crystal  symmetry  system  theory  volume per atom [A^3/atom]  measured
InP  -  -  PBE  26.9  volume = 25.27 Å³/atom (diffraction)
BaMg2Sb2  C2/m, No. 12  -  PET-OMAD-S (machine-learned potential)  31.6  BaMg2Sb2 (P-3m1): volume = 31.92 Å³/atom (diffraction)
In2SbAs  P-4m2  -  PBEsol  31.4  -
wurtzite BP  -  at 4 GPa  CHGNet 0.3.0 (machine-learned potential)  11.4  BP (F-43m) at ambient pressure: volume = 11.77 Å³/atom (diffraction)
Cu3P  P63/mmc  -  PBE+D3  12.3  Cu3P (P63cm): volume = 12.48 Å³/atom (diffraction)
fluorite-type NbH2  Fm-3m, No. 225  uniaxial strain ∥ [001]: -2.4%  PBEsol  7.6  unstrained NbH2 (Fm-3m): volume = 7.92 Å³/atom (diffraction)
B2 W0.5Mo0.5  -  -  revPBE  16.0  -
TiRh3  Pm-3m  -  PBEsol  13.7  volume = 13.96 Å³/atom (diffraction)